Simulation summary

compound; space group; case; experimental value; functional; result
Zn5S3Se2; R3m; -0.75% uniaxial strain along [0001]; -; DFT (PBEsol); calculated E_g (direct) 1.439 eV
skippenite (Bi2Se2Te); R-3m; -; Bi2Se2Te (alloy, R-3m): band gap = 0.25 eV (ARPES at 10-80 K); HSE06+D3(BJ); "calculated E_g (direct) 1.062 eV; relative energy vs. the Pm polymorph 9.25 meV atom⁻¹"
BaAl2HfO6; R-3; -; -; revTPSS; calculated E_g (direct) 4.462 eV
Sn2S3Se; P-1; -1.2% biaxial strain in the (001) plane; -; PBEsol0; calculated E_g (direct) 2.192 eV
rhombohedral GaIn₃BN₅; R3m; -; -; r2SCAN meta-GGA; calculated E_g (direct) 0.367 eV
orthorhombic SnSr₃Te₄; Pmm2; +1% uniaxial deformation along [001]; -; HSE06 hybrid DFT; "calculated E_g (direct) 1.301 eV; energy difference ΔE with respect to the unstrained lattice 0.456 meV atom⁻¹; uniaxial stress (tension positive) 0.419 GPa"
SnGe5Se12; C2; +2% uniaxial strain along [100], other dimensions held; -; HSE06 hybrid DFT; calculated E_g (direct) 2.543 eV
rhombohedral H₄SnNCl₃; R3; same cell size and shape as H₄SnNBr₃; -; HSE06 hybrid DFT; "calculated E_g (direct) 4.215 eV; directional harmonic mean hole mass ⟨1/m_h*⟩⁻¹ 0.734 m₀"
Zr4Rh4SbAs3; P-43m; -2.25% uniaxial strain along [001]; -; GLLB-SC; calculated E_g (direct) 1.516 eV
HgGaCl4; P-1; +2.4% uniaxial strain along [100]; -; GW (G0W0 from r²SCAN); calculated E_g (direct) 5.379 eV
tetragonal Y₂O₂Te; I4/mmm; -1% (110) biaxial strain; -; DD-PBE0; calculated E_g (direct) 3.164 eV
tetragonal Ga₈As₇Sb; I4̄2m; -; -; HSE06 hybrid DFT; calculated E_g (direct) 1.143 eV
triclinic C₂₀H₂₀S₂; P1̄; 2 GPa; -; evGW0@r²SCAN; calculated E_g (direct) 4.422 eV
La2TaNbO8; C2; -0.8% biaxial strain in the (100) plane; -; PBE0; calculated E_g (direct) 6.328 eV
trigonal LuLaO₃; P3m1; -; LuLaO3 (Pnma): optical gap = 5.6 eV (at an unstated temperature, on a single crystal); r2SCAN meta-GGA; calculated E_g (direct) 4.827 eV
rhombohedral KSbTe₂; R3m; -; -; rMGGAC; calculated E_g (direct) 1.720 eV
ZnO; R3m; -; ZnO (wurtzite, P63mc): band gap = 3.2 eV; LAK; calculated E_g (direct) 1.432 eV
C6H28N6S6Pb2; P-1; -; -; HSE06 hybrid DFT; calculated E_g (direct) 2.833 eV
chalcopyrite GaAgSe₂; I4̄2d; shear strain of +2.25% between the [001] and [110] directions; unstrained GaAgSe2 (I-42d): band gap = 1.83 eV; HSE06 hybrid DFT; "calculated E_g (direct) 1.447 eV; median ħω of optical transitions 5.864 eV; energy difference ΔE with respect to the unstrained lattice 1.002 meV atom⁻¹; shear stress 0.568 GPa"
trigonal PtHf₂S₆; P3̄m1; -; -; HSE06+D3(BJ); "calculated E_g (direct) 2.047 eV; directional harmonic mean hole mass ⟨1/m_h*⟩⁻¹ 0.735 m₀"
monoclinic NbSr₂N₃; C2/c; +1% (001) biaxial strain; -; HSE06 hybrid DFT; "calculated E_g (direct) 3.474 eV; energy difference ΔE with respect to the unstrained lattice 1.290 meV atom⁻¹; half-trace of the in-plane stress tensor (compression negative) 1.409 GPa"
orthorhombic GaLuO₃; Imma; same cell size and shape as LaGaO₃; -; LAK; calculated E_g (direct) 3.571 eV
tetragonal Al₂IrCoBe₈; P4̄m2; 3 GPa; -; r2SCAN meta-GGA; calculated E_g (direct) 0.680 eV
triclinic C₁₆H₁₄IN₃Te₂; P1; -; -; TASK; calculated E_g (direct) 2.743 eV
tetragonal CdPbF₄; P4/mmm; 5 GPa; -; HSE06 hybrid DFT; "calculated E_g (direct) 5.260 eV; directional harmonic mean hole mass ⟨1/m_h*⟩⁻¹ 2.196 m₀"
C2HCl5; Pnma; at 0.5 GPa; -; LC-ωPBE; calculated E_g (direct) 12.35 eV
triclinic C₂₄H₂₀ClNO₂S₂; P1̄; -; -; rVV10; calculated E_g (direct) 0.800 eV
NaAg2YCl6; R3; -; -; HSE06 hybrid DFT; calculated E_g (direct) 4.282 eV
β-TeO2; Pbca; at 6 GPa; TeO2 (Pbca) at ambient pressure: optical gap = 3.7 eV (optical absorption); DD-r²SCANH; calculated E_g (direct) 3.678 eV
InAl5As5Sb; Cm; +1.6% uniaxial strain along [010], other dimensions held; -; HSE06 hybrid DFT; "calculated E_g (direct) 1.700 eV; energy difference ΔE with respect to the unstrained lattice 2.420 meV atom⁻¹; uniaxial stress (tension positive) 1.972 GPa"
tetragonal SnCd₄O₅; I4; -; -; HSE06 hybrid DFT; calculated E_g (direct) 2.567 eV
rhombohedral GeSb₂S₄; R3m; -0.8% (0001) biaxial strain; -; PBEsol0; calculated E_g (direct) 0.616 eV